Simulation summary

When a thin film exposing the (001) face of magnesium oxide (MgO) (about 8 Å thick, with Zn for the outermost Mg) is calculated with DFT (PBEsol), the computed direct band gap is 2.573 eV.
We ran PBE0@PBE on an atomically thin sheet of alpha-germanium selenide (Pnma, No. 62) (1 layer) and found that its computed direct band gap is 2.230 eV. In the lab, GeSe (Pnma) shows a smallest direct gap of 1.52 eV (nanostructure, 4 layers, diffuse reflectance).
We ran HSE06@PBE on the (10-10) surface of SiSn (P63mc) (11.0 Å film, hydrogen-capped) and found that its computed direct band gap is 1.347 eV.
We ran DFT (r2SCAN) on the (001) facet of lead(II) fluoride (PbF2) (P4_12_12, No. 92) (6.0 Å film) and found that its computed direct band gap is 4.764 eV. As measured, bulk PbF2 (CaF2 type, Fm-3m) has a band gap of 5.0 eV (approximate).